First-principles data

Task: estimate the DFT-HSE06 result for magnesia (space group F-43m, no. 216).
Answer: theoretical minimum vertical band gap 5.431 eV
Experiment gives MgO (magnesia, Fm-3m) a band gap of 7.8 eV.

Task: estimate the DFT-PBEsol result for Ba3PbNb2O9 (space group P63/mmc) (-1% biaxial strain in the (0001) plane).
Answer: theoretical minimum vertical band gap 2.804 eV

Task: estimate the GW (G0W0 from LDA) result for SnO2 (space group P42/nmc).
Answer: theoretical minimum vertical band gap 1.667 eV
As measured, SnO2 (P42/mnm) has a band gap of 3.5 eV (approximate).

Task: estimate the DFT-PBE result for AlSc5N6 (space group C2/m, no. 12) (-0.5% uniaxial strain along [100]).
Answer: theoretical minimum vertical band gap 0.735 eV

Task: estimate the GW (G0W0 from PBE) result for fluorite-type barium difluoride.
Answer: theoretical minimum vertical band gap 9.580 eV
Experiment gives it a smallest direct gap of 11.0 eV (fluorite, single crystal, Γ15-Γ1 interband transition, above exciton peak, reflection spectra).

Q: What does vdW-DF-C09 give for yttrium(III) chloride (space group P63/m, no. 176) (at 1 GPa)?
A: The theoretical minimum vertical band gap is 3.959 eV.

Task: estimate the DFT (LDA) result for anatase hafnium dioxide.
Answer: theoretical minimum vertical band gap 4.577 eV
As measured, HfO2 (phase not stated) has a smallest direct gap of 5.9 eV.

Task: estimate the DFT-r2SCAN result for CaMgZn4As4 (space group P2/m) (-2.4% biaxial strain in the (001) plane).
Answer: theoretical minimum vertical band gap 0.883 eV

Task: estimate the PBE+D3(BJ) result for ordered GaTe0.5Se0.5 (space group P-6m2, no. 187) (-3% biaxial strain in the (0001) plane, other dimensions held).
Answer: theoretical minimum vertical band gap 0.668 eV
In experiments on GaTe0.5Se0.5 (alloy, monoclinic, C2/m), the band gap is 1.8 eV (nanostructure, photoluminescence).

Task: estimate the DFT-HSE06 result for Ruddlesden-Popper HfSr2O4 (space group I4/mmm, no. 139).
Answer: theoretical minimum vertical band gap 5.419 eV

Q: What does DFT-HSE06 give for GaBP2 (space group P-4m2, no. 115)?
A: The theoretical minimum vertical band gap is 1.474 eV.

Q: What does HSE06@PBE give for SiO2 (space group Ima2) (+4.5% shear strain between [001] and [100])?
A: The theoretical minimum vertical band gap is 7.578 eV.
Measurements on unstrained SiO2 (P42/mnm) find an optical gap of 8.75 eV (single crystal, 290 K, optical absorption threshold).

Q: What does GW (G0W0 from PBE) give for GeSi2O6 (space group C2, no. 5)?
A: The theoretical minimum vertical band gap is 7.654 eV.

Q: What does HSE06@PBE give for In3P2As (space group P3m1) (-1.5% biaxial strain in the (0001) plane)?
A: The theoretical minimum vertical band gap is 1.088 eV.

Task: estimate the DFT (LDA) result for ZrCoBi (space group F-43m) (+4.5% biaxial strain in the (110) plane).
Answer: theoretical minimum vertical band gap 1.125 eV

Task: estimate the HSEsol result for zinc-blende BP (space group F-43m).
Answer: theoretical minimum vertical band gap 4.351 eV
As measured, BP (F-43m) has a smallest direct gap of 4.25 eV (film, photo- and electroreflectance).